Calculated properties

Ta$_2$NbV$_3$N$_6$ (#157) was studied in DFT-LDA, where its ΔE$_f$ equals -1.34 eV per atom. Within GGA-PBEsol, the (110) face of CsCl-type AlFe (t$_{film}$ = 4.0 Å) is found to have a magnetic moment per atom of 1.02 μ_B/atom. A 2D sheet of Sb$_2$Se$_3$ (#62) (2L) was studied in PBE+D3(BJ), where its EA equals 4.23 eV. Measurements on Sb2Se3 (Pnma) find an electron affinity of 4.15 eV. Within revPBE, the (100) face of monoclinic Ga$_2$O$_3$ (t$_{film}$ = 6.0 Å) is found to have an EA of 4.53 eV. Experimentally, the (100) surface of Ga2O3 (C2/m) has an electron affinity of 4 eV (single crystal, (100) face, photoemission spectroscopy). Within GGA-PBE, a neutral Sc vacancy (site 1 of 3) in Sc3Ga2AlN6 (Cm) (36-atom cell) is found to have a computed largest E$_g$ near the Fermi energy of 1.574 eV and a computed energy gap between occupied and unoccupied states of 0.156 eV. TiCo$_2$NiSi$_5$ (#44) was studied in GGA-PBE, where its density of states N(E) averaged over approximately E$_F$ ± 0.4 eV equals 0.390 states/eV per atom. The (101) face of CuO (#131) (t$_{film}$ = 7.7 Å) was studied in GGA-PBE, where its surface energy σ equals 0.59 J/m². Within GGA-PBE, WSeTe (#164) (remark: doubtful: it includes the strain energy of another functional's geometry) is found to have a ΔE$_f$ of -0.23 eV per atom. Within GGA-PBE, GeWO5 (Pmc21) is found to have an electron effective mass of 0.65 m₀. The (100) face of Ga$_3$NSb$_2$ (#119) (t$_{film}$ = 3.9 Å) was studied in r²SCAN, where its surface energy σ equals 0.30 J/m². Within MACE-MPA-0 (machine-learned potential), ZrWSi (Ima2) is found to have a volume per atom of 16.5 Å³ per atom. Within GGA-PBEsol, a slab cut parallel to the (110) plane of YCu (thickness ≈ 7 Å, Sc substituted for the outermost Y) is found to have a work function of 3.52 eV. Within DFT-LDA, the (0001) face of Ti$_3$AgS$_3$ (#194) (t$_{film}$ = 8.9 Å) is found to have a mean NN distance of 2.341 Å, a slab thickness between the outermost nuclei of 8.575 Å and a minimum nearest-neighbour distance of 2.254 Å. Within GGA-PBEsol, a 2D sheet of AuH$_4$CoO$_4$ (#2) (2L) is found to have an ionization potential (IP) of 3.42 eV. A sheet of alpha-HgI2 (P42/nmc) (2 layers) was studied in MACE-MPA-0+D3(BJ) (machine-learned potential), where its cleavage energy E$_{cl}$ equals 0.20 J/m². Within vdW-DF-cx, a neutral Ge interstitial in Pd2Ni2GeSi3 (Pm) (32-atom cell, from the pure elements) (remark: doubtful: it includes the strain energy of another functional's geometry) is found to have a ΔE$_f$ of 2.27 eV. rock-salt InSe (Fm-3m) was studied in GGA-PBE, where its density of states N(E) averaged over approximately E$_F$ ± 0.2 eV equals 0.514 states/eV per atom and its average Fermi velocity equals 8.179 10⁵ m/s. A 2D sheet of ordered WS$_{1.5}$Se$_{0.5}$ (#8) (1 layer thick) was studied in HSE06@PBE, where its computed band-gap energy equals 2.37 eV. Within SCAN, ordered In$_{0.8}$Al$_{0.2}$P$_{0.4}$As$_{0.6}$ (#5) (remark: doubtful: it includes the strain energy of another functional's geometry) is found to have a ΔE$_f$ of -0.39 eV per atom. The (100) face of tetragonal HfH$_2$ (t$_{film}$ = 3.5 Å) was studied in optB88-vdW, where its surface energy σ equals 1.88 J/m². Sc$_2$AuGaTe$_5$ (#156) was studied in GGA-PBE, where its density of states N(E) averaged over approximately E$_F$ ± 0.4 eV equals 0.398 states/eV per atom. Within r²SCAN, the (110) face of Nb$_2$Cr$_2$CN (#99) (t$_{film}$ = 8.6 Å) (remark: doubtful) is found to have a work function of 4.15 eV. Within GGA-PBEsol, the (11-20) surface of CoNiSi4 (R-3m) (7.5 Å film) is found to have a work function of 5.04 eV. NaLi$_5$CdCl$_8$ (#71) was studied in PBE+D3(BJ) (remark: doubtful: it includes the strain energy of another functional's geometry), where its ΔE$_f$ equals -1.79 eV per atom. Within GGA-PBEsol, AuAg (#59) is found to have a volume per atom of 16.8 Å³ per atom. A neutral vacant Sn site (next to 4 Sn) in ordered Sn$_{0.375}$Ge$_{0.625}$ (#156) (32-atom cell, Sn-rich growth conditions) was studied in GGA-PBEsol (remark: doubtful: it includes the strain energy of another functional's geometry), where its ΔE$_f$ equals 0.94 eV. The (100) face of tetragonal HfO$_2$ (t$_{film}$ = 7.1 Å) was studied in GGA-PBEsol, where its EA equals 2.17 eV. Measurements on HfO2 (phase not stated) find an electron affinity of 2.5 eV. Within GGA-PBEsol, a neutral vacant N site (site 2 of 3) in Zr$_6$CN$_5$ (#164) (supercell size: 36 atoms, reference: pure elements) is found to have a ΔE$_f$ of 3.45 eV. Within GGA-PBEsol, the (100) face of SnPb$_2$Se$_2$Te (#71) (t$_{film}$ = 6.5 Å) is found to have a surface energy σ of 0.49 J/m². Neutral O at an interstitial site in ordered Zr$_{0.5}$Ti$_{0.5}$N (#166) (28-atom simulation cell) was studied in GGA-PBEsol, where its maximum host-atom displacement equals 0.282 Å. The (11$\bar{2}$0) face of HfTaC$_2$ (#166) (t$_{film}$ = 8.0 Å) was studied in r²SCAN, where its work function equals 3.64 eV. Substitutional Cl on the O site in tetragonal scheelite BiVO$_4$ (12.5% Cl-doped) was studied in r²SCAN (remark: doubtful: differences from other cells or methods may come from unequal k-meshes, smearings or other settings), where its largest local spin magnetic moment μ$_{spin}$ equals 0.679 μB.